DFT results

formula & space group & system & method & remark & E_form [eV atom⁻¹] & experiment \\
\hline
tetragonal rubidium sodium lanthanum fluoride Rb2NaLaF6 & No. 87 & - & PET-MAD-S 1.6 (machine-learned potential) & - & -3.54 & - \\
monoclinic W6Si3C2N & No. 3 & - & r2SCAN meta-GGA & - & 0.07 & - \\
monoclinic hafnium tantalum telluride Hf2TaTe6 & No. 12 & - & r2SCAN+D3(BJ) & - & -0.75 & - \\
monoclinic PdFe4Pt2 intermetallic & No. 8 & - & SCAN+rVV10 & doubtful: it includes the strain energy of another functional's geometry & -0.29 & - \\
tetragonal calcium rhodium nickel silicide CaRhNiSi2 & No. 119 & - & MACE-MPA-0 (machine-learned potential) & - & -0.79 & - \\
orthorhombic Ir2Ag3PtNi2Al8 & No. 38 & - & SCAN+rVV10 & doubtful: it includes the strain energy of another functional's geometry & -0.65 & - \\
monoclinic cesium copper chromium telluride Cs2Cu2CrTe4 & No. 12 & - & SevenNet-0 (machine-learned potential) & - & -0.55 & - \\
KRbReBr6 & F-43m & - & DFT-LDA & not the ground state & -1.26 & - \\
tetragonal Ti5ZnGa2 intermetallic & No. 139 & - & DFT (PBEsol) & - & -0.33 & - \\
tetragonal Zr4Ag intermetallic & No. 139 & - & PET-OMat-S (machine-learned potential) & - & -0.05 & - \\
monoclinic LaSeO3F & No. 11 & - & HSE06 hybrid DFT & - & -2.47 & - \\
Ti8SiGeC4S2 & Imm2 & - & DFT (PBEsol) & - & -1.13 & - \\
β-USi2 & P6/mmm & - & DFT (PBEsol) & - & -0.31 & USi2 (phase not stated): formation enthalpy -31 kcal/mol (298 K) \\
cubic ZrIrCuAl intermetallic & No. 216 & - & DFT (PBEsol) & - & -0.64 & - \\
Au6InSn3 & Cmc21 & - & r2SCAN meta-GGA & - & -0.06 & - \\
tetragonal VCrFe4Pt18 intermetallic & No. 139 & - & PET-OMat-S (machine-learned potential) & not the ground state & -0.26 & - \\
RbNaHgF6 & P312 & - & DFT (PBEsol) & - & -1.75 & - \\
orthorhombic BiNO4 & No. 39 & freestanding sheet, 1L & MACE-MPA-0+D3(BJ) (machine-learned potential) & - & -0.94 & - \\
monoclinic Mg5In2Sn2 intermetallic & No. 12 & - & r2SCAN+SOC & doubtful: it includes the strain energy of another functional's geometry & -0.09 & - \\
rhombohedral BeCd3TeSe3 & No. 160 & - & r2SCAN-L & - & -0.64 & - \\
orthorhombic Li2MnBr2Cl2 & No. 25 & - & DFT (PBEsol) & - & -1.42 & - \\
cubic titanium nickel platinum germanide Ti4Ni3PtGe4 & No. 215 & - & HSE06 hybrid DFT & - & -0.82 & - \\
triclinic lanthanum gold arsenide LaAu3As2 & No. 2 & - & HSE06 hybrid DFT & doubtful: it includes the strain energy of another functional's geometry & -0.55 & - \\
monoclinic ZrTe2S & No. 11 & - & r2SCAN+D3(BJ) & - & -1.02 & - \\
rhombohedral SrMg2Cu2Sn2 intermetallic & No. 166 & - & r2SCAN meta-GGA & - & -0.34 & - \\
orthorhombic In4Al2B2Sb7As & No. 44 & - & DFT (PBEsol) & - & 0.20 & - \\
rhombohedral HfPd3 intermetallic & No. 166 & - & r2SCAN meta-GGA & - & -0.87 & HfPd3 (P63/mmc): formation enthalpy -354 kJ/mol \\
monoclinic InGa2As2Sb & No. 8 & - & r2SCAN meta-GGA & - & -0.35 & - \\
orthorhombic LaMn2SiN & No. 63 & - & HSE06 hybrid DFT & not the ground state; doubtful: it includes the strain energy of another functional's geometry & -0.40 & - \\
Cu3NiO4 & Fmmm & - & r2SCAN+rVV10 & - & -0.87 & - \\
monoclinic V2Pd5 intermetallic & No. 15 & - & SevenNet-0 (machine-learned potential) & - & -0.26 & - \\
hexagonal YSeF & No. 194 & - & HSE06 hybrid DFT & - & -3.07 & - \\